Simulation summary

The (110) surface of ScPtPdIn (space group F-43m) (9.2 Å film) was studied in MACE-MPA-0 (machine-learned potential), where its specific surface energy equals 1.01 J m-2.
A neutral copper-on-polonium antisite in Ba2CuPoO6 (space group Fm-3m, #225) (40-atom simulation cell) was studied in DFT-PBEsol, where its average DOS within approximately ±0.4 eV of the Fermi level equals 0.451 states/eV per atom.
A neutral Mo vacancy (site 3 of 4) in Mo4S7Te (space group P3m1) (36-atom cell) was studied in HSE06+D3(BJ), where its theoretical max. energy gap near E_F equals 0.872 eV and its theoretical E_LUMO − E_HOMO equals 0.872 eV.
A freestanding sheet of PtSe2 was studied in TPSS, where its E_vac − E_VBM equals 5.70 eV.
Measurements on NiAl2O4 (Fd-3m) find a formation enthalpy of -1921 kJ/mol (298 K, Kubaschewski's thermochemical tables). NiAl2O4 (space group Fd-3m) was studied in vdW-DF2, where its formation enthalpy equals -2.62 eV/atom.
When TmMnO3 (Pnma) is measured, a = 5.809, b = 7.318, c = 5.228 Å (orthorhombic perovskite, powder, 300 K, Pnma setting, diffraction, on the paper's own axes). Within DFT-PBEsol, orthorhombic TmMnO3 is found to have an a-axis length of 5.448 angstrom, a cell length b of 7.418 angstrom, a cell length c of 5.201 angstrom, a volumetric mass density of 8.591 g/cc, a mean nearest-neighbour (NN) spacing of 1.998 angstrom and a minimum atomic pair distance r_min of 1.921 angstrom.
Within DFT (LDA), substitutional gallium on the titanium site in TiS2 (space group I41/amd, #141) (site fraction 1/8) is found to have a theoretical E_LUMO − E_HOMO of 0.000 eV.
Within DFT-PBEsol, the (001) surface of YAl3O6 (space group C2/c) (10.2 Å film) is found to have a theoretical electronic band gap of 3.71 eV.